cubic CuInY2 in Fm-3m; GGA-PBEsol (remark: without LO-TO splitting); highest phonon wavenumber at q = 0 (without LO–TO splitting): 154 1/cm
orthorhombic LaMo2N6Y in Amm2, -1.5% biaxial strain in the (010) plane; GGA-PBEsol (remark: without LO-TO splitting); highest phonon wavenumber at q = 0 (without LO–TO splitting): 931 1/cm
ilmenite-type sodium manganese trichloride; SevenNet-l3i5 (machine-learned potential) (remark: without LO-TO splitting); highest phonon wavenumber at q = 0 (without LO–TO splitting): 237 1/cm
monoclinic Cd2Hg2Mg2S5Te in C2, +1.5% uniaxial strain along [010]; r2SCAN meta-GGA (remark: without LO-TO splitting); highest phonon wavenumber at q = 0 (without LO–TO splitting): 339 1/cm
orthorhombic ordered Ta0.5Nb0.5P in Pmm2, +1.5% biaxial strain in the (010) plane, other dimensions held; PET-OMat-S (machine-learned potential) (remark: without LO-TO splitting); highest phonon wavenumber at q = 0 (without LO–TO splitting): 374 1/cm
tetragonal AgAlCu2O4 in I-42m; PET-OMat-S (machine-learned potential) (remark: without LO-TO splitting); highest phonon wavenumber at q = 0 (without LO–TO splitting): 665 1/cm
tetragonal BaGaOSr2 in P4/mmm; HSE06 hybrid DFT (remark: without LO-TO splitting); highest phonon wavenumber at q = 0 (without LO–TO splitting): 222 1/cm
tetragonal ordered Sn0.1Ge0.3Si0.6 in I-4m2; MACE-MPA-0 (machine-learned potential) (remark: without LO-TO splitting); highest phonon wavenumber at q = 0 (without LO–TO splitting): 389 1/cm
Rb2SnCl6 in P-3m1; PET-OMat-S (machine-learned potential) (remark: without LO-TO splitting); highest phonon wavenumber at q = 0 (without LO–TO splitting): 283 1/cm; vs lab value: Rb2SnCl6 (Fm-3m): highest zone-centre phonon 318 cm⁻¹ (at room temperature, by Raman spectroscopy, on small crystals)
L21 GaNi2Ta; DFT-LDA (remark: without LO-TO splitting); highest phonon wavenumber at q = 0 (without LO–TO splitting): 202 1/cm
NbTaW2Si2 in Fmm2; MACE-MPA-0 (machine-learned potential) (remark: without LO-TO splitting); highest phonon wavenumber at q = 0 (without LO–TO splitting): 283 1/cm
ZnCd3O4 in Pmmm; r2SCAN meta-GGA (remark: without LO-TO splitting); highest phonon wavenumber at q = 0 (without LO–TO splitting): 488 1/cm
monoclinic AlInLi2S2Se2 in C2; MACE-MPA-0 (machine-learned potential) (remark: without LO-TO splitting); highest phonon wavenumber at q = 0 (without LO–TO splitting): 408 1/cm
chalcopyrite copper gallium diselenide, at 1 GPa; GGA-PBEsol (remark: without LO-TO splitting); highest phonon wavenumber at q = 0 (without LO–TO splitting): 249 1/cm; vs lab value: CuGaSe2 (chalcopyrite, I-42d) at ambient pressure: highest zone-centre phonon 273 cm⁻¹ (single crystal, E mode, Raman)
Hf2VAu in P4/mmm; HSE12s (remark: without LO-TO splitting); highest phonon wavenumber at q = 0 (without LO–TO splitting): 260 1/cm
orthorhombic CoMo2Rh in Pmmm; r2SCAN meta-GGA (remark: without LO-TO splitting); highest phonon wavenumber at q = 0 (without LO–TO splitting): 241 1/cm
MgZnCdS3 in P1; GGA-PBEsol (remark: without LO-TO splitting); highest phonon wavenumber at q = 0 (without LO–TO splitting): 351 1/cm
tetragonal ordered MnIn0.5Ga0.5 in P4/mmm, on the lattice of Ti2InGa; GGA-PBEsol (remark: without LO-TO splitting); highest phonon wavenumber at q = 0 (without LO–TO splitting): 185 1/cm
MgAl2O4 spinel in Fd-3m; r2SCAN meta-GGA (remark: without LO-TO splitting); highest phonon wavenumber at q = 0 (without LO–TO splitting): 770 1/cm; vs lab value: highest zone-centre phonon 768 cm⁻¹ (cubic spinel, single crystal, confocal Raman)
tetragonal GeSiTi2Zr2 in P4mm, +1% biaxial strain in the (001) plane; HISS (remark: without LO-TO splitting); highest phonon wavenumber at q = 0 (without LO–TO splitting): 352 1/cm
tetragonal Au5Pt3 in P4/mmm; HSE06 hybrid DFT (remark: without LO-TO splitting); highest phonon wavenumber at q = 0 (without LO–TO splitting): 165 1/cm
rhombohedral Cu2Pt3 in R-3m, at 12 GPa; MEAM (force field) (remark: without LO-TO splitting); highest phonon wavenumber at q = 0 (without LO–TO splitting): 205 1/cm
MoNi in P4/mmm; HISS (remark: without LO-TO splitting); highest phonon wavenumber at q = 0 (without LO–TO splitting): 244 1/cm
tetragonal Co2Y3Zn in P4/mmm; r2SCAN meta-GGA (remark: without LO-TO splitting); highest phonon wavenumber at q = 0 (without LO–TO splitting): 178 1/cm